Simulation summary

HSE06+D3 predicts that tetragonal La2Y2O4I3Br [I4mm] (in the La2Bi2O4I3Br lattice) has a calculated electronic band gap of 4.74 eV.
r2SCAN meta-GGA predicts that monoclinic Hg3PI3 [Pm] (in the Hg3AsI3 lattice) has a calculated electronic band gap of 0.87 eV.
r2SCAN meta-GGA predicts that hexagonal intermetallic Au5Zn [P-62m] (uniaxial strain ε = -0.5% along [0001]) has a calculated electronic band gap of 0.00 eV.
DD-PBE0 gives tetragonal CsRbH2Cl4 [I422] (under an applied pressure of 1 GPa) a calculated electronic band gap of 8.64 eV.
PBE0@PBE gives orthorhombic Ge2N2O [Cmc21] (uniaxial strain ε = +2% along [010]) a calculated electronic band gap of 5.01 eV.
rMGGAC predicts that orthorhombic C5H5NO3 [Pnma] has a calculated electronic band gap of 4.45 eV.
WC gives tetragonal intermetallic Ti4NiRh [P4/mmm] (-3% (001) biaxial strain) a calculated electronic band gap of 0.00 eV.
HSE06 hybrid DFT predicts that monoclinic gallium aluminum phosphide (Ga2Al3P5) [Cm] has a calculated electronic band gap of 2.28 eV.
rev-vdW-DF2 predicts that Ti3VS3Se5 [P3m1] (+1.5% uniaxial strain along [1-100]) has a calculated electronic band gap of 0.00 eV.
r2SCAN meta-GGA gives hexagonal molybdenum aluminum ruthenium nitride (Mo4AlRuN2) [P-6m2] a calculated electronic band gap of 0.00 eV.
BEEF-vdW predicts that monoclinic CaTiGe2O7 [C2] has a calculated electronic band gap of 3.19 eV.
r2SCAN meta-GGA gives LiNbO3-type ZnGeO3 [R3c] (at 4.5 GPa) a calculated electronic band gap of 2.60 eV.
DFT (PBEsol) predicts that FeCoPdMn [I-4m2] has a calculated electronic band gap of 0.00 eV.
MS-PBEl predicts that trigonal HfNbS3Te [P3m1] has a calculated electronic band gap of 0.00 eV.
r2SCAN meta-GGA predicts that orthorhombic vanadium tungsten silicide (V2WSi6) [C222] has a calculated electronic band gap of 0.00 eV.
HSE06 hybrid DFT predicts that tetragonal PtF4 (platinum tetrafluoride) [I41md] (ε = +1.5% along [110], all other strain components zero) has a calculated electronic band gap of 3.36 eV.
evGW0@r2SCAN gives Ba3VN3 [Cmcm] a calculated electronic band gap of 0.28 eV.
HSE06 hybrid DFT gives PtPdNiGa [Pmmm] a calculated electronic band gap of 0.00 eV.
DD-r2SCANH gives monoclinic rubidium aluminum phosphide (RbAlP) [C2/m] (uniaxial strain ε = +0.8% along [010]) a calculated electronic band gap of 1.39 eV.
PBEsol+DMFT predicts that orthorhombic intermetallic Mg2RhIn [Cmcm] has a calculated electronic band gap of 0.00 eV.
CAM-B3LYP+SOC predicts that tetragonal barium strontium bismuth oxide (BaSr2Bi2O6) [I4/mmm] has a calculated electronic band gap of 3.42 eV.
r2SCAN meta-GGA predicts that rhombohedral calcium zirconium nitride (CaZrN2) [R-3m] (in the SrZrN2 lattice) has a calculated electronic band gap of 0.88 eV.
HSE06 hybrid DFT gives tetragonal intermetallic MnPt4Ni4 [I4/mmm] a calculated electronic band gap of 0.00 eV.
HSE06 hybrid DFT gives Ti3VSe3Te5 [P3m1] a calculated electronic band gap of 0.00 eV.
r2SCAN meta-GGA predicts that rhombohedral Sn7SSe5Te [R3m] (in the Pb7SSe5Te lattice) has a calculated electronic band gap of 0.39 eV.
HSE06 hybrid DFT predicts that monoclinic intermetallic Pt4MgGa5 [Cm] (uniaxial strain ε = -1% along [001]) has a calculated electronic band gap of 0.00 eV.
r2SCAN meta-GGA predicts that cubic hafnium(IV) nitride has a calculated electronic band gap of 1.35 eV. Experiment gives it a band gap of 1.8 eV (at an unstated temperature, by x-ray absorption and emission).
r2SCAN0 predicts that In7AlSb8 [Amm2] (-1% uniaxial strain along [010]) has a calculated electronic band gap of 1.50 eV.
HSE06 hybrid DFT predicts that cubic niobium aluminum fluoride (NbAlF3) [Pm-3m] has a calculated electronic band gap of 0.00 eV.
DFT-LDA gives monoclinic Ti3Se4Te2 [C2/m] (in the Hf3Se4Te2 lattice) a calculated electronic band gap of 0.00 eV.
HSE06 hybrid DFT predicts that rhombohedral potassium sodium yttrium chloride (K2NaYCl6) [R-3] (-1.5% (0001) biaxial strain) has a calculated electronic band gap of 6.81 eV.
HSE06 hybrid DFT gives tetragonal neptunium gold germanide (NpAu2Ge2) [I4/mmm] (uniaxial strain ε = +0.75% along [100]) (remark: not the ground state) a calculated electronic band gap of 0.00 eV.